Computed values

Q: What does r2SCAN give for AlGaY₃N₅ (I4mm)?
A: The atomic volume is 13.1 Å3/atom.

Task: estimate the rVV10 result for ZrSn₂F₈ (C2/m) (+2.4% biaxial strain in (001), no Poisson relaxation) (remark: without LO-TO splitting).
Answer: highest-frequency Γ mode without LO–TO splitting 550 1/cm

Task: estimate the WC result for CoTi₂Ge (F4̄3m).
Answer: atomic volume 13.7 Å3/atom

Q: What does PBE0 give for CdMg₂C₃N₆ (C2/m)?
A: The calculated E_gap is 4.86 eV.

Task: estimate the r2SCAN result for BaSiN2 (I-42d) (+0.8% biaxial strain in the (110) plane).
Answer: unit cell dimension a 5.522 Å, lattice constant c 7.626 Å, mass per unit volume 5.527 g/cm3, mean nearest-neighbour (NN) spacing 2.013 Å, shortest center-to-vertex distance in the Ba coordination polyhedron 2.814 Å and maximum first-shell Ba–neighbour separation r_max 2.839 Å

Q: What does PBEsol give for GaCuCa₂ (Fm3̄m)?
A: The elastic stiffness c44 is 36.30 GPa, the isotropically averaged Drude plasma energy is 5.375 eV, the direction-averaged ρλ is 11.02 10⁻¹⁶ Ω m², the ν (Hill average) is 0.273, the longitudinal acoustic velocity (polycrystalline average) is 4.346 km s⁻¹ and the transverse wave speed cT in a polycrystalline solid is 2.430 km s⁻¹.

Q: What does PBEsol give for ditantalum silicide (Ta₂Si) (I4/mcm)?
A: The D(E) averaged from about 0.4 eV below to about 0.4 eV above EF is 0.599 states/eV per atom.

Q: What does optPBE-vdW give for Al₆Pt₄NbTa (I4/mmm)?
A: The atomic volume is 15.8 Å3/atom.

Task: estimate the r2SCAN result for GaKRbF₅ (Pmmm) (remark: without LO-TO splitting).
Answer: highest-frequency Γ mode without LO–TO splitting 523 1/cm

Task: estimate the r2SCAN result for CdMgGe₂As₄ (I4̄) (at 1 GPa).
Answer: lowest Γ-point phonon frequency excluding acoustic modes (imaginary reported as negative) 57.28 1/cm

Task: estimate the HSE06 result for AlOsMoLi (F4̄3m) (-1.2% biaxial strain parallel to (001)).
Answer: D(E) averaged from about 0.2 eV below to about 0.2 eV above EF 0.054 states/eV per atom, energy difference ΔE with respect to the unstrained lattice 3.530 meV atom⁻¹ and avg. in-plane stress (+ = tension) -3.518 GPa

Q: What does SevenNet-0 (machine-learned potential) give for AlZnNi (P4₂/mmc)?
A: The elastic stiffness c44 is 36.15 GPa, the ν (Hill average) is 0.356, the longitudinal acoustic velocity (polycrystalline average) is 5.192 km s⁻¹, the transverse wave speed cT in a polycrystalline solid is 2.455 km s⁻¹ and the Debye temperature (elastic) is 333.4 K.

Q: What does PBEsol give for ScAgSiSn (Pmmm)?
A: The lowest Γ-point phonon frequency excluding acoustic modes (imaginary reported as negative) is 39.52 1/cm.

Q: What does r2SCAN give for ZnTi₃ (Pm3̄n)?
A: The D(E) averaged from about 0.2 eV below to about 0.2 eV above EF is 0.963 states/eV per atom.

Task: estimate the PBEsol result for AlScN₂ (I4₁/amd) (-1.5% biaxial strain parallel to (110)).
Answer: lowest Γ-point phonon frequency excluding acoustic modes (imaginary reported as negative) 155.6 1/cm

Q: What does HSE06 give for LiGaS2 (I-42d)?
A: The atomic volume is 20.0 Å3/atom.
When LiGaS2 (Pna21) is measured, the volume is 19.90 Å³/atom (diffraction).